Simulation summary

[HSE06 with spin-orbit coupling] SrZr2SnS6 in P21/m: calculated band gap = 1.60 eV
[r2SCAN+rVV10] Na2CuAuBr6 in Cm: calculated band gap = 0.00 eV
[HSEsol] HfNBr in Pmmn: calculated band gap = 3.16 eV
[HSE06 hybrid DFT] Ag2BaSnS4 in I-42m: calculated band gap = 1.30 eV; vs measured: Ag2BaSnS4 (orthorhombic, I222): band gap 1.88 eV (single crystal)
[DFT (PBE)] ZrGa4 in P4/mmm, spin-unpolarized: calculated band gap = 0.00 eV
[HSE06 hybrid DFT] YAsOCl in P-3m1: calculated band gap = 1.96 eV
[r2SCAN+U+rVV10] LiTi2Cl6 in P-1: calculated band gap = 0.65 eV
[HSE06 hybrid DFT] Pd2Se3Cl in P-1: calculated band gap = 1.34 eV
[HSE06 hybrid DFT] SrCdSb2 in Imm2: calculated band gap = 0.23 eV
[r2SCAN+rVV10] PbBr2 in P-3m1: calculated band gap = 2.76 eV; vs measured: PbBr2 (Pnma): band gap 4.1 eV (8 K, two-photon excitation spectroscopy)
[HSE06 hybrid DFT] PbHfO3 (lead hafnate) in R3c: calculated band gap = 4.08 eV; vs measured: PbHfO3 (perovskite, Pbam): band gap 3.4 eV (optical measurement)
[r2SCAN meta-GGA] Li3Cr3S4I4 in R3m: calculated band gap = 0.90 eV